| formula | symmetry | system | theory | remark | result | observed |
|---|---|---|---|---|---|---|
| MgZnS2 | P-4m2 | under +1.5% of biaxial strain in the (001) plane | HSE06 hybrid DFT | - | calculated largest energy gap near the Fermi level 3.745 eV; calculated gap between the highest occupied and lowest unoccupied levels 3.745 eV | - |
| As2Se3 | C2/m | Sc substituting for As (6-fold site), 1 in 12 | HSE06+D3(BJ) | - | calculated largest energy gap near the Fermi level 1.281 eV; calculated gap between the highest occupied and lowest unoccupied levels 1.281 eV | undoped As2Se3 (amorphous): optical gap 1.76 eV (298 K, Tauc gap) |
| Bi2Sb4SeTe8 | - | sheet | DFT (PBEsol) | - | calculated largest energy gap near the Fermi level 0.695 eV; calculated gap between the highest occupied and lowest unoccupied levels 0.695 eV | - |
| wolframite-type ScNbO₄ | - | substitutional lead on the scandium site (Pb_Sc), 1 in 4 | EV93 | - | calculated largest energy gap near the Fermi level 1.687 eV; calculated gap between the highest occupied and lowest unoccupied levels 0.000 eV | ScNbO4 (P2/c): optical gap 4.8 eV (from a fit with excitons, not a Tauc plot, at room temperature, by diffuse reflectance, on a powder) |
| Li3RuO4 | P2/c | neutral Li vacancy (site 1 of 3), 32-atom cell | DD-r2SCANH | - | calculated largest energy gap near the Fermi level 1.264 eV; calculated gap between the highest occupied and lowest unoccupied levels 1.264 eV; M_tot per cell 1 μ_B; largest atomic spin magnetic moment 1.705 μ_B | - |
| orthorhombic GaAl₅Sb₆ | Pmm2 | - | HSE06 hybrid DFT | - | calculated largest energy gap near the Fermi level 1.564 eV; calculated gap between the highest occupied and lowest unoccupied levels 1.564 eV | - |
| monoclinic Cd₅ZnS₅Se | Cm | - | HSE06 hybrid DFT | - | calculated largest energy gap near the Fermi level 2.071 eV; calculated gap between the highest occupied and lowest unoccupied levels 2.071 eV | - |
| chalcopyrite CuGaTe₂ | - | substitutional zirconium on the copper site (Zr_Cu), 1 in 8 | HSE06 hybrid DFT | doubtful: the moment doesn't fit the electron count, so bands are partly filled on this k-mesh | calculated largest energy gap near the Fermi level 0.216 eV; calculated gap between the highest occupied and lowest unoccupied levels 0.000 eV; M_tot per cell 1.991 μ_B; largest atomic spin magnetic moment 0.977 μ_B | undoped CuGaTe2 (chalcopyrite, I-42d): band gap 1.24 eV |
| tetragonal SnGeSi₄N₈ | I-4 | - | r2SCAN+rVV10 | - | calculated largest energy gap near the Fermi level 3.171 eV; calculated gap between the highest occupied and lowest unoccupied levels 3.171 eV | - |
| triclinic In₃Al₃P₅As | P1 | - | HSE06 hybrid DFT | - | calculated largest energy gap near the Fermi level 2.212 eV; calculated gap between the highest occupied and lowest unoccupied levels 2.212 eV | - |
| rhombohedral Al₈PAs₇ | R3 | substitutional silicon on the phosphorus site (Si_P), 1 in 4 | DFT (PBEsol) | - | calculated largest energy gap near the Fermi level 0.301 eV; calculated gap between the highest occupied and lowest unoccupied levels 0.000 eV | - |
| trigonal Hf₂SnS₅Se | P3m1 | - | r2SCAN+rVV10 | - | calculated largest energy gap near the Fermi level 0.836 eV; calculated gap between the highest occupied and lowest unoccupied levels 0.836 eV | - |